| Compound | Space group | Case | Theory | Volume [Å³/atom] | measured |
|---|---|---|---|---|---|
| ordered Sr₀.₈Ba₀.₂S | I4/mmm | - | mBEEF | 29.2 | - |
| vacancy-ordered double perovskite cesium tellurium bromide | Fm3̄m | - | DFT-r2SCAN | 37.6 | volume = 35.85 Å³/atom (diffraction) |
| ZrTi₂GeO₈ | I4̄ | - | MACE-MPA-0 (machine-learned potential) | 10.4 | - |
| Li₂TaNbO₄ | P6̄m2 | SL with (m, n) = (1, 1) | DFT-r2SCAN | 9.5 | - |
| VSi | P2₁3 | - | DFT-r2SCAN | 13.1 | - |
| Ba3SrN4I2 | P1 | - | DFT (LDA) | 24.3 | - |
| NiPdP | P6̄2m | - | DFT-HSE06 | 12.7 | - |
| Hf₇Ir | I4/mmm | - | PET-OMat-S (machine-learned potential) | 20.7 | - |